First-principles data

We ran PBEsol on orthorhombic Li2GeO3 (lithium metagermanate) (Cmc21) (-2.4% biaxial strain in the (001) plane) and found that its lattice constant a is 9.381 Å, its lattice constant b is 5.333 Å, its lattice constant c is 4.936 Å, its density is 3.618 g/cm³, its mean distance to the nearest neighbour is 1.795 Å and its shortest distance from Li to its first shell of neighbours is 1.893 Å. Measurements on Li2GeO3 (Cmc21) find a = 9.634, b = 5.481, c = 4.843 Å (diffraction, on the paper's own axes). Measurements on unstrained Li2GeO3 (Cmc21) find a density of 3.53 g/cm³ (294 K). We ran PBE on tetragonal YIn4N5 (I4/m) (on the lattice of YSc4N5) and found that its mean electron mass is 0.14 m_e. We ran r²SCAN on manganese aluminum boride MAB phase and found that its net moment is 0.18 μB/atom. We ran PET-OMat-S (machine-learned potential) on ReBC (P63mc) (remark: without LO-TO splitting) and found that its top optical phonon is 703 cm-1. When rhombohedral LiAg3H4F8 (R-3m) is calculated with PBE0@PBE, the calculated smallest direct gap is 4.709 eV. We ran rSCAN on orthorhombic YSc2InN4 (Pmm2) (-1% biaxial strain in the (001) plane) and found that its mean electron mass is 0.31 m_e. We ran WC on trigonal CrFeAs2 (P-3m1) (+1.5% biaxial strain in the (0001) plane) and found that its density of states within about 0.2 eV of the Fermi level is 0.698 states/eV per atom, its mean Fermi velocity is 3.137 10⁵ m/s, its spin polarisation near the Fermi level is 50.26 % and its largest spin moment on one atom is 2.500 μB. When hexagonal ordered In0.5Ga0.5Te (P-6m2) is calculated with PBE+D3(BJ), the shear modulus (Hill average) is 16.00 GPa, the Young's modulus (Hill average) is 39.67 GPa, the elastic constant C11 is 60.31 GPa, the elastic constant C12 is 18.75 GPa and the elastic constant C13 is 12.01 GPa.